Simulation summary

Crystal, Space group, Case, experimental value, Theory, Remark, Result
AuMn, "Pm-3m, #221", "neutral Va(Au) center, 32 atoms per supercell", -, PBEsol, -, mean outward shift of the defect site's first shell of neighbours -0.078 Å; largest shift of a host atom 0.078 Å
VMnB2, Amm2, "(010) surface, 9.0 Å film", -, PBEsol, -, theoretical band gap 0.00 eV
cubic BaPbO3, Pm-3m, -, -, MACE-MPA-0 (machine-learned potential), -, shear modulus (Hill average) 54.32 GPa; Young's modulus (Hill average) 137.3 GPa; elastic constant C11 188.5 GPa; elastic constant C12 51.26 GPa; elastic constant C44 46.44 GPa
MoW3S8, -, two-dimensional structure, -, HSE06@PBE, -, theoretical band gap 2.38 eV
monoclinic indium monoselenide, "C2/m, #12", "two-dimensional structure, layer number N = 1", "InSe (layered, R3m): electron affinity 4.45 eV (few layers)", PBE+D3, -, electron affinity 3.73 eV
CsSrBr3, Pnma, "(001) surface, 8.1 Å film", -, PET-OMat-S (machine-learned potential), -, surface energy 0.17 J/m²
TiWN, "P3m1, #156", "Ta(W) center, 1/9 substitution", -, r2SCAN, -, density of states within about 0.4 eV of the Fermi level 0.422 states/eV per atom
Sn3SiO8, "P2, #3", -, -, PBEsol, doubtful, hole mass (harmonic mean over directions) 2.228 m_e